Simulation summary

HfGeO4 (Cmmm, no. 65) by PBE0 => calculated lowest direct bandgap 3.946 eV
cubic K3ScF6 (Fm-3m, no. 225) by DD-PBE0 => calculated lowest direct bandgap 11.85 eV, median optical transition energy 21.93 eV
C2N2S2Se (Pnma), at 1 GPa by evGW0@PBEsol => calculated lowest direct bandgap 4.336 eV
ordered SnS0.2Se0.6Te0.2 (I4mm, no. 107), uniaxial [001] strain of -1% by HSE06 (remark: doubtful: the gap is so narrow that the bands may be crossed or inverted) => calculated lowest direct bandgap 0.199 eV
MoO3-II (P21/m, no. 11), (001) biaxial strain, ε = -1% by HSE06 => calculated lowest direct bandgap 3.974 eV, median optical transition energy 7.111 eV [experiment: MoO3 (orthorhombic alpha-MoO3, Pnma): smallest direct gap 3.2 eV (nanostructure, diffuse reflectance spectroscopy)]
MgC2 (P42/mnm, no. 136), +3% equibiaxial strain in (100), other strain components zero by r2SCAN => calculated lowest direct bandgap 3.390 eV
ordered Mg0.8Zn0.2Se0.2Te0.8 (Cm, no. 8), (001) biaxial strain, ε = +0.75% by r2SCAN => calculated lowest direct bandgap 2.591 eV
anatase TiO2, applied [001]–[110] shear of +0.75% by HSE06 => calculated lowest direct bandgap 4.021 eV, elastic strain energy 0.110 meV atom⁻¹, shearing stress (τ) 0.382 GPa [experiment: unstrained TiO2 (anatase, I41/amd): smallest direct gap 3.5 eV]
C3H6N10O3 (P1, no. 1), at 2 gigapascals by DD-r²SCANH => calculated lowest direct bandgap 3.549 eV
ordered Ba3Hf0.5Ti1.5O7 (Amm2, no. 38) by HSE06 => calculated lowest direct bandgap 3.420 eV
SnSe2 (P21/c, no. 14) by TM => calculated lowest direct bandgap 1.608 eV [experiment: SnSe2 (CdI2 type (C6), P-3m1): smallest direct gap 1.62 eV (direct transition, optical absorption)]
Cu2CdGeSe2Te2 (C2, no. 5) by HSE06 => calculated lowest direct bandgap 0.832 eV